With DFT (PBEsol), we obtain for WMoRu4Ag2 [Amm2] a V/N of 14.5 Å^3/atom.
With DFT (r2SCAN), we obtain for Ti2N [P-3m1] a V/N of 12.3 Å^3/atom. In experiments on Ti2N (I41/amd), the volume is 12.58 Å³/atom (diffraction).
With DFT (PBEsol), we obtain for MgScZn [P-62m] (remark: without LO-TO splitting) an ω_max(Γ) of 283 cm^-1.
Calculations on CdHgTe2 [P-4m2] (at 8 GPa) with Stillinger-Weber (force field) yield a V/N of 29.0 Å^3/atom.
With hybrid DFT (HSE06), we obtain for Hg2GeTe4 [I-4] (+3.38% shear strain between [001] and [100]) an average nearest-neighbor distance ⟨dNN⟩ of 2.675 angstrom, a distance from tellurium to the closest atom in its first coordination shell of 2.599 angstrom and a maximum distance from Te to its first-shell neighbors of 2.866 angstrom.
With r2SCAN+D3(BJ)-ATM, we obtain for Na2YBiO4 [P2/m] a calculated energy gap of 2.60 eV.
With mBEEF, we obtain for Cu2SiO3 [Cmc2_1] ((100) in-plane biaxial strain of +1.6%) a calculated Eg (direct) of 1.427 eV.
With OFR2, we obtain for hafnon (HfSiO4) ((100) in-plane biaxial strain of -1%) a strain energy of 4.116 meV/atom and an average of the two in-plane principal stresses (tension taken as positive) of -5.961 GPa.
Calculations on SrIr2P2 [P3_221] with DFT (r2SCAN) yield an a of 6.730 angstrom, a c lattice constant of 7.109 angstrom, a mass density of 9.541 g/cm^3 and an average nearest-neighbor distance ⟨dNN⟩ of 2.445 angstrom.
With hybrid DFT (HSE06), we obtain for Mn2FeNi [Pmm2] (at 4 GPa) an electronic DOS in a window of about ±0.2 eV centered on the Fermi energy of 0.526 states/eV per atom and an average Fermi velocity of 4.054 10⁵ m/s.
With SCAN+rVV10, we obtain for TiSn3C4 [R3m] a calculated Eg (direct) of 1.766 eV.
With DFT (r2SCAN), we obtain for GaAl2N3 [P3m1] ((0001) in-plane biaxial strain of +1%) a V/N of 10.9 Å^3/atom.
Calculations on Al2GeS [I-42d] ((110) in-plane biaxial strain of -1%) with DFT (r2SCAN) yield a calculated Eg (direct) of 1.766 eV.
Calculations on Rh4AgLi [Pmmm] with v2-sregTM yield a calculated energy gap of 0.00 eV.
With rVV10, we obtain for HfSn2Se6 [R-3] an electronic DOS in a window of about ±0.2 eV centered on the Fermi energy of 0.291 states/eV per atom.
With DFT (PBEsol), we obtain for ZrNbAlC [P-6m2] a bulk modulus of 160 GPa.
With HSEsol+SOC, we obtain for Ti2PtCuAl2 [P-6m2] a V/N of 14.6 Å^3/atom.
Calculations on Mg3Hg2ZnS6 [P3m1] with DFT (PBEsol) yield a bulk modulus of 61 GPa.
With DFT (PBEsol), we obtain for AlTaO4 [I4_1/a] a V/N of 9.5 Å^3/atom. In experiments on AlTaO4 (C2/m), the volume is 11.73 Å³/atom (diffraction).
Calculations on HfTi2GeO8 [Cmmm] with DFT (PBEsol) yield a formation energy per atom of -2.83 eV atom⁻¹.
With SevenNet-0+D3(BJ) (machine-learned potential), we obtain for KAgSnF6 [P312] a Hill-averaged shear modulus GH of 7.46 GPa, a VRH-averaged elastic modulus E of 20.25 GPa, an elastic stiffness coefficient c11 of 45.37 GPa, an elastic stiffness coefficient c12 of 33.59 GPa, an elastic stiffness coefficient c13 of 17.43 GPa and an elastic stiffness coefficient c33 of 19.74 GPa.
Calculations on CdSnGe2O6 [R3] with rVV10 (remark: doubtful: it relaxed to a cell whose proportions differ from the given one's by over 8%) yield an elastic stiffness coefficient c13 of 38.82 GPa, an elastic stiffness coefficient c33 of 37.26 GPa, an elastic stiffness coefficient c44 of 10.03 GPa and a ν_VRH of 0.320.
With PET-OMAD-S (machine-learned potential), we obtain for CdIn2Te4 [I4/m] (remark: without LO-TO splitting) an ω_max(Γ) of 187 cm^-1. In experiments on CdIn2Te4 (I-42m), the highest zone-centre phonon is 169 cm⁻¹ (infrared reflectivity).
With HSE12s, we obtain for Pt4CuAl3 [P4/mmm] (constrained to the Ni4CuAl3 lattice) an electronic DOS in a window of about ±0.2 eV centered on the Fermi energy of 0.252 states/eV per atom.